Simulation summary

GaI3O9 in P63, on the lattice of AlI3O9 | GGA-PBEsol | minimum optical phonon frequency ω_min at the Γ point (imaginary modes negative) 71.07 1/cm | direction-averaged optical dielectric constant 4.777 | n_∞ (orientational average) 2.186 | birefringence (n_e − n_o) -0.079
Pd3CoB4 in Pm | r2SCAN meta-GGA | DOS within ~0.2 eV of E_F 0.397 states/eV per atom
Li5NaP2 in P3m1, +2% biaxial strain in the (0001) plane | GGA-PBEsol (remark: without LO-TO splitting) | highest optical phonon frequency at Γ 450 1/cm
SnGe3Si2N8 in Pm, +2.4% uniaxial strain along [100], other dimensions held | HSE06@PBE | computed bandgap 3.32 eV
Mn2Te3 in R-3 | GGA-PBEsol | computed bandgap 0.00 eV
YLaO3 in P-3m1, +1% biaxial strain in the (10-10) plane, other dimensions held | GGA-PBEsol | elastic strain energy 2.498 meV/atom | avg. in-plane stress (+ = tension) 2.679 GPa
CuGaSSe in Cc, +1.5% biaxial strain in the (001) plane | PET-OMat-S (machine-learned potential) | V/N 21.0 Å³ per atom
CoRuCuAl in I-4m2 | DFT-LDA (remark: doubtful: it includes the strain energy of another functional's geometry) | ΔH_f -0.08 eV per atom
MgZnTe2 in Cm | GGA-PBEsol | computed bandgap 1.53 eV
NbTa2C3 in C2/m | r2SCAN+SOC (remark: doubtful: it includes the strain energy of another functional's geometry) | ΔH_f -0.73 eV per atom
Nb4CN3 in Pmn21 | PET-MAD-S 1.6 (machine-learned potential) | V/N 10.9 Å³ per atom
InSc2Y3N6 in P3m1, -0.5% biaxial strain in the (0001) plane | PET-MAD-S 1.6 (machine-learned potential) | elastic strain energy 0.788 meV/atom | avg. in-plane stress (+ = tension) -1.934 GPa
Ga3B2N5 in I-4m2, +4.5% shear strain between [001] and [110] | LAK | conduction-band effective mass 0.33 m_e
Pt4GeSi3 in R3m | GGA-PBE | DOS within ~0.2 eV of E_F 0.222 states/eV per atom
NiSb2 in Pnnm, -0.8% biaxial strain in the (010) plane | GGA-PBEsol | DOS within ~0.2 eV of E_F 0.410 states/eV per atom | elastic strain energy 1.704 meV/atom | avg. in-plane stress (+ = tension) -1.621 GPa
SrPbTi2O6 in P4mm, at 7.5 GPa | GGA-PBE | computed E_g (direct) 1.901 eV
MgSiN2 in R3m, -1.5% biaxial strain in the (0001) plane | SevenNet-0 (machine-learned potential) | V/N 10.9 Å³ per atom
Cu3MnNi4 in I4/mmm | GGA-PBE | magnetic moment 0.61 μ_B/atom
Pb5CdTe6 in C2/m, +1.5% uniaxial strain along [010] | GGA-PBE | distance from cadmium to the furthest atom in its first coordination sphere 3.141 Å | average Poisson strain -0.466 %
NbVO4 in P-421m, no spin | PBE+U | computed E_g (direct) 0.628 eV
TaNbO5 in P21/m | r2SCAN meta-GGA | computed E_g (direct) 2.545 eV
GaB2Sb2P in Amm2 | rVV10 | V/N 23.5 Å³ per atom
ReTaS4 in P-6m2, at 2 GPa | rev-vdW-DF2 | DOS within ~0.2 eV of E_F 0.756 states/eV per atom
Ti3HfO8 in Immm, +0.75% uniaxial strain along [010] | PET-OMAD-S (machine-learned potential) | elastic strain energy 0.692 meV/atom | uniaxial stress (+ tensile, − compressive) 2.755 GPa
Pd3Rb2Te4 in Fddd | MACE-MPA-0 (machine-learned potential) | minimum optical phonon frequency ω_min at the Γ point (imaginary modes negative) 15.76 1/cm
ZnMgSe2 in R-3m | DFT-LDA | V/N 19.1 Å³ per atom
Sc2YN3 in Immm, +1% uniaxial strain along [100] | GGA-PBEsol | elastic strain energy 1.243 meV/atom | uniaxial stress (+ tensile, − compressive) 3.450 GPa
wurtzite GaAs in P63mc, -0.75% uniaxial strain along [0001] | PW91 | elastic strain energy 0.603 meV/atom | uniaxial stress (+ tensile, − compressive) -1.019 GPa
TiRh in P4/mmm, -1% biaxial strain in the (110) plane | PET-OMAD-S (machine-learned potential) | V/N 14.3 Å³ per atom; vs experiment: unstrained TiRh (P4/mmm): volume = 14.95 Å³/atom (diffraction)
Fe in Fm-3m | PW91 (remark: doubtful) | largest local spin magnetic moment μ_spin 0.463 Bohr magnetons; vs experiment: Fe (fcc, Fm-3m): ordered moment = 0.7 μB (for Fe, metastable fcc phase)
NbSnReWS8 in Pmm2 | GGA-PBE | computed bandgap 0.00 eV
RuLaCa2O6 in R-3 | MACE-MPA-0 (machine-learned potential) (remark: not the ground state) | V/N 14.3 Å³ per atom